First-principles data

MACE-MPA-0 (machine-learned potential) predicts that WMnFeGa (P4222) (at 5 GPa) has a volume per atom of 12.7 Å3/atom. PBEsol+SOC predicts that CoMnGe (I4mm) has an electronic density of states near the Fermi level (within about 0.2 eV) of 0.752 states/eV per atom, a largest on-site spin moment of 2.136 μB and a magnitude of the largest atomic orbital magnetic moment of 0.026 μB. Measurements on CoMnGe (hexagonal Ni2In-type, P63/mmc) find an ordered moment of 2.4 μB (for Mn, NMR). HSE06 gives Pd2Hf2SiGe3 (Amm2) an electronic density of states near the Fermi level (within about 0.2 eV) of 0.239 states/eV per atom. LDA predicts that SnZr2S6 (P-3m1) (remark: doubtful: it includes the strain energy of another functional's geometry) has a heat of formation of -1.30 eV/atom.